First-principles data

Task: estimate the SOGGA11 result for hexagonal NaICl2 [P6_3/mmc].
Answer: lowest optical-branch frequency at the BZ center (negative for an imaginary mode) 37.48 cm-1

Task: estimate the HSE06 result for monoclinic ditantalum pentoxide [C2/m] (at 12 GPa).
Answer: mean atomic volume 12.7 A^3/atom
Experimentally, Ta2O5 (Pmmm) at ambient pressure has a volume of 12.73 Å³/atom (diffraction).